Q: What does r²SCAN give for Fe6ScAlN (iron scandium aluminum nitride) in P4/mmm ((2,2) superlattice)?
A: The density of states within about 0.4 eV of the Fermi level is 0.731 states/eV per atom, the spin polarisation near the Fermi level is -45.44 % and the largest spin moment on one atom is 2.643 μB.

Task: estimate the r²SCAN result for GdZn2Ge2 (gadolinium zinc germanide) in I4/mmm.
Answer: density of states within about 0.4 eV of the Fermi level 0.314 states/eV per atom, spin polarisation near the Fermi level -8.10 % and largest spin moment on one atom 6.818 μB

Q: What does r²SCAN give for ScCuSi in Pnma?
A: The density of states within about 0.4 eV of the Fermi level is 0.352 states/eV per atom.

Task: estimate the HISS result for Zr6CN2 in P-31m.
Answer: density of states within about 0.4 eV of the Fermi level 0.564 states/eV per atom

Task: estimate the HSE12 result for CaLaGa4 in F-43m.
Answer: density of states within about 0.4 eV of the Fermi level 0.435 states/eV per atom

Q: What does GGA-PBEsol give for La2AuZnSiGe in P3m1 ((2,2) superlattice)?
A: The density of states within about 0.4 eV of the Fermi level is 0.652 states/eV per atom.

Task: estimate the GGA-PBEsol result for Co4Pt2Al3Ga3 in Pmmm (1 + 1 superlattice).
Answer: density of states within about 0.4 eV of the Fermi level 0.411 states/eV per atom, shear modulus (Hill average) 87.55 GPa, Young's modulus (Hill average) 229.2 GPa, Poisson's ratio (Hill average) 0.309, longitudinal speed of sound in a polycrystal 5.567 km/s and transverse speed of sound in a polycrystal 2.926 km/s

Q: What does rev-vdW-DF2 give for ZrNb2MoS8 in Cm?
A: The density of states within about 0.4 eV of the Fermi level is 0.564 states/eV per atom.

Q: What does GGA-PBEsol give for Ti2SiGe in Pmc21 ((1,1) superlattice)?
A: The density of states within about 0.4 eV of the Fermi level is 0.407 states/eV per atom.

Q: What does GGA-PBEsol give for CrFeIr2 in Pmm2?
A: The density of states within about 0.4 eV of the Fermi level is 0.943 states/eV per atom.

Task: estimate the GGA-PBEsol result for Heusler NbCo2Al.
Answer: density of states within about 0.4 eV of the Fermi level 0.527 states/eV per atom, spin polarisation near the Fermi level 13.24 %, largest spin moment on one atom 0.992 μB, magnetocrystalline anisotropy (positive for an easy axis) 0.000 meV/atom, magnetocrystalline anisotropy per volume (positive for an easy axis) 0.000 MJ/m³ and orbital moment of the most magnetic element 0.034 μB
In experiments on NbCo2Al (Fm-3m), the ordered moment is 0.67 μB (for Co).

Q: What does HSE give for intermetallic Pt2Al3 in P-3m1?
A: The density of states within about 0.4 eV of the Fermi level is 0.153 states/eV per atom.

Q: What does r²SCAN give for NbMoAs2 in Pc (2 + 2 superlattice)?
A: The density of states within about 0.4 eV of the Fermi level is 0.494 states/eV per atom, the shear modulus (Hill average) is 102.2 GPa, the Young's modulus (Hill average) is 258.4 GPa, the Poisson's ratio (Hill average) is 0.265, the longitudinal speed of sound in a polycrystal is 6.183 km/s and the transverse speed of sound in a polycrystal is 3.498 km/s.

Q: What does BEEF-vdW give for NiAuSn4 in P4/mmm?
A: The density of states within about 0.4 eV of the Fermi level is 0.457 states/eV per atom.

Q: What does GGA-PBEsol give for HfNbPt2Ge2 (hafnium niobium platinum germanide) in Pmn21?
A: The density of states within about 0.4 eV of the Fermi level is 0.473 states/eV per atom.

Task: estimate the BEEF-vdW result for ZrPdPtGe2 (zirconium palladium platinum germanide) in I-4m2.
Answer: density of states within about 0.4 eV of the Fermi level 0.590 states/eV per atom

Task: estimate the HSE result for CoNi4Ir7 in Cmmm.
Answer: density of states within about 0.4 eV of the Fermi level 0.869 states/eV per atom

Q: What does PBEsol+D3(BJ) give for BaHgGe (barium mercury germanide) in P63/mmc?
A: The density of states within about 0.4 eV of the Fermi level is 0.344 states/eV per atom.

Task: estimate the GGA-PBEsol result for intermetallic CrIr3 in Pm-3m.
Answer: density of states within about 0.4 eV of the Fermi level 0.757 states/eV per atom, spin polarisation near the Fermi level 35.80 %, largest spin moment on one atom 1.566 μB, magnetocrystalline anisotropy (positive for an easy axis) 0.000 meV/atom, magnetocrystalline anisotropy per volume (positive for an easy axis) 0.000 MJ/m³ and orbital moment of the most magnetic element 0.046 μB

Task: estimate the HSE result for TaRhCuNi3 in R3m.
Answer: density of states within about 0.4 eV of the Fermi level 0.529 states/eV per atom

Q: What does GGA-PBEsol give for intermetallic MnCu in Pmmm ((1,1) superlattice)?
A: The density of states within about 0.4 eV of the Fermi level is 1.005 states/eV per atom, the spin polarisation near the Fermi level is -1.85 % and the largest spin moment on one atom is 2.570 μB.

Task: estimate the GGA-PBEsol result for intermetallic Ni3Li in Pm-3m.
Answer: density of states within about 0.4 eV of the Fermi level 1.346 states/eV per atom, spin polarisation near the Fermi level -30.02 % and largest spin moment on one atom 0.431 μB

Q: What does HSE give for intermetallic Mg4Ag6InHg in P21/m ((2,2) superlattice)?
A: The density of states within about 0.4 eV of the Fermi level is 0.215 states/eV per atom.

Q: What does r2SCAN-L give for CrN in Pnma?
A: The density of states within about 0.4 eV of the Fermi level is 0.677 states/eV per atom.

Task: estimate the rVV10 result for CdTeSe2 in C2/m.
Answer: density of states within about 0.4 eV of the Fermi level 0.200 states/eV per atom

Task: estimate the WC result for Zr3N (zirconium nitride) in R-3c.
Answer: density of states within about 0.4 eV of the Fermi level 0.807 states/eV per atom

Q: What does GGA-PBEsol give for Ba2CaIn2Sb4 (barium calcium indium antimonide) in C2/m?
A: The density of states within about 0.4 eV of the Fermi level is 0.287 states/eV per atom.

Task: estimate the WC result for SrCuP in P-6m2.
Answer: density of states within about 0.4 eV of the Fermi level 0.257 states/eV per atom

Q: What does SCAN+rVV10 give for 3R-TaS2?
A: The density of states within about 0.4 eV of the Fermi level is 0.609 states/eV per atom.

Q: What does r²SCAN give for intermetallic Mo2Cu3Ni3 in P-6m2?
A: The density of states within about 0.4 eV of the Fermi level is 1.103 states/eV per atom.

Task: estimate the r²SCAN result for TaRuGe (tantalum ruthenium germanide) in Pnma.
Answer: density of states within about 0.4 eV of the Fermi level 0.567 states/eV per atom

Task: estimate the GGA-PBEsol result for Pt2Pd2Ni2AlGa in Pmmm ((1,1) superlattice).
Answer: density of states within about 0.4 eV of the Fermi level 0.873 states/eV per atom, spin polarisation near the Fermi level -18.34 % and largest spin moment on one atom 0.336 μB